Task: estimate the DFT-PBEsol result for a neutral missing Ba atom (VBa) in barium gold indium germanide (Ba2AuIn4Ge3) (space group P-4m2) (30-atom simulation cell) (remark: doubtful: it relaxed to a cell whose proportions differ from the given one's by over 8%).
Answer: density of states within about 0.4 eV of the Fermi level 0.402 states/eV per atom

In the lab, Bi2S3O12 (C2/c) shows a = 17.338, b = 6.778, c = 8.31 Å (X-ray powder diffraction, on the paper's own axes).
Q: What does DFT-PBEsol give for Bi2S3O12 (space group C2/c)?
A: The lattice constant a is 17.40 Å, the lattice constant b is 6.813 Å, the lattice constant c is 8.295 Å and the β of the conventional cell is 101.8 °.

Q: What does DFT-HSE06 give for In substituting for Si in Zr3GeSi (space group C2/m) (1 in 6)?
A: The substitution energy is 2.10 eV.

Task: estimate the SevenNet-l3i5 (machine-learned potential) result for Pd substituting for Rh (next to 6 Sc and 2 Zr) in Sc5ZrRh6 (space group C2/m) (1 in 18).
Answer: substitution energy 0.28 eV

Task: estimate the BEEF-vdW result for Al at the Sn position (AlSn) in tin zirconium chloride (SnZrCl6) (space group R-3) (1-in-4 replacement) (remark: doubtful).
Answer: substitution energy -0.06 eV

Experiment gives Gd2O3 (Ia-3) a volume of 15.80 Å³/atom (293 K, diffraction).
Q: What does DFT-PBEsol give for A-type gadolinium oxide?
A: The volume is 13.9 Å³ per atom.

Measurements on InP (F-43m) find an ionisation energy of 5.75 eV.
Q: What does DFT-r2SCAN give for the (001) facet of indium phosphide (space group P42/mnm) (10.4 Å thick film)?
A: The ionization potential is 5.30 eV.

Q: What does SevenNet-l3i5 (machine-learned potential) give for neutral Hf on the Zn site (HfZn) in hafnium zinc indium carbide (Hf4ZnInC2) (space group P-6m2) (relative to the pure elements, supercell of 32 atoms)?
A: The formation energy is 0.92 eV.

Q: What does PBEsol+SOC give for Co substituting for Mo in scheelite-type SrMoO4 (space group I41/a) (25% Co)?
A: The net spin moment of the cell is 1.005 μB, the largest spin moment on one atom is 0.487 μB and the largest orbital moment on one atom, in size is 0.013 μB.

Task: estimate the TM result for the (100) surface of PdCu3 (space group I4/mmm) (9.2 Å film).
Answer: density of states within about 0.2 eV of the Fermi level 0.300 states/eV per atom

Q: What does DFT (LDA) give for Cl at the Se position (ClSe) (site 3 of 3) in Cd3MgSe3Te (space group P3m1) (1-in-12 replacement) (remark: doubtful: it includes the strain energy of another functional's geometry)?
A: The substitution energy is 0.24 eV.

Q: What does DFT-PBEsol give for a neutral missing Cd atom (VCd) (site 4 of 6) in Cd3MgS3Te (space group Cm) (relative to the pure elements, supercell of 32 atoms)?
A: The formation energy is 2.27 eV.